Calculated properties

Compound; Space group; System; Functional; Remark; Result; observed
Al₅P₄As; R3m; neutral vacancy on the aluminum sublattice (site 3 of 5), 70-atom supercell, elemental reference states; r2SCAN+rVV10; doubtful: it includes the strain energy of another functional's geometry; formation energy 5.47 eV; -
SnSiO₄; C222₁; neutral vacancy on the tin sublattice, 24-atom supercell; r²SCAN; -; "mean outward shift of the defect site's first shell of neighbours 0.475 Å; largest shift of a host atom 0.933 Å"; -
3R-MoSSe; R3m; sheet, 2 layers; PBE+D3(BJ); -; cleavage energy 0.61 J/m²; -
AlGa₃Sb₄; Cm; -; SevenNet-l3i5+D3(BJ) (machine-learned potential); -; bulk modulus 44 GPa; -
ZrTiO4; I-4m2; (100) surface, 5.8 Å film; GGA-PBEsol; -; ionization potential 6.67 eV; -
HfCl4; P2/c; -; SevenNet-0+D3(BJ) (machine-learned potential); -; formation energy -2.02 eV per atom; formation enthalpy = -237 kcal/mol (298 K)
YCl₃; C2/m; isolated sheet, 1 ML; r2SCAN+D3(BJ); -; cleavage energy 0.15 J/m²; -
RuMo; Pm3̄m; -; DFT-LDA; -; "density of states within about 0.4 eV of the Fermi level 1.860 states/eV per atom; largest spin moment on one atom 0.000 μB"; -
PbSnS₂; P4/mmm; -; GGA-PBEsol; -; "lattice constant a 4.116 Å; lattice constant c 5.815 Å; density 6.574 g/cm³; mean distance to the nearest neighbour 2.908 Å; shortest distance between two atoms 2.908 Å"; PbSnS2 (teallite, Pnma): density = 6.36 g/cm³ (measured specific gravity)
GeS₂; P4₂/nmc; isolated sheet, 1 ML; HSE06@PBE; -; electron affinity 3.74 eV; -
A15 V3Ir; Pm-3n; neutral V vacancy, 32-atom cell, V-rich; PET-OMat-S (machine-learned potential); -; formation energy 3.08 eV; -
ZrSi₂; -; (110)-cut slab, roughly 7 angstroms thick; GGA-PBEsol; -; "lattice constant a 3.661 Å; lattice constant b 7.513 Å; mean distance to the nearest neighbour 2.512 Å; height between the outermost atoms 6.027 Å"; -
AuPd₂Mn₃; Cmmm; (010)-oriented surface, 18.1 Å slab; GGA-PBE; -; "density of states within about 0.2 eV of the Fermi level 0.628 states/eV per atom; spin polarisation near the Fermi level -52.36 %; largest spin moment on one atom 4.285 μB"; -
AuPt₃; Pm3̄m; -; GGA-PBE; -; density of states within about 0.2 eV of the Fermi level 1.097 states/eV per atom; -
C15 Pd₂Eu; -; -; GGA-PBE; -; largest spin moment on one atom 6.727 μB; ordered moment = 7 μB (single crystal, for Eu, magnetization)
Al₂O₃; R3̄; (112̄0)-oriented surface, 4.8 Å slab; PBE0@PBE; -; calculated band gap 6.02 eV; bulk Al2O3 (phase not stated): band gap = 9.0 eV (bulk)
BAs; P6̄m2; isolated sheet, 2 layers thick; HSE06@PBE; doubtful: the k-mesh, or the interpolation on it, may be too coarse; ionization potential 5.21 eV; -
Bi3SbTe6; -; neutral Te vacancy (site 5 of 6) in a sheet, 20-atom cell; GGA-PBEsol; doubtful; electron affinity 4.32 eV; -
ilmenite SnCdO₃; R3̄; -; DFT-LDA; -; volume 12.5 Å³ per atom; -
Mg2SnO4; Pbam; (010) surface, 14.7 Å film; rigid-ion Morse (force field); -; surface energy 1.22 J/m²; -
GaIn₄As₄Sb; R3m; (112̄0)-oriented surface, 8.6 Å slab; GGA-PBE; doubtful: it includes the strain energy of another functional's geometry; surface energy 0.42 J/m²; -
TlMo₃Te₃; P6₃/m; (0001)-oriented surface, 9.1 Å slab; MACE-MPA-0 (machine-learned potential); -; surface energy 0.64 J/m²; -
cubic PbCsI₃; -; -; GGA-PBEsol; -; volume 49.1 Å³ per atom; PbCsI3 (Pnma): volume = 44.39 Å³/atom (293 K, diffraction)
NbTaTe₈; P422; neutral tantalum antisite on the niobium site, 40-atom supercell; PBE+rVV10L; -; calculated gap between filled and empty levels 0.000 eV; -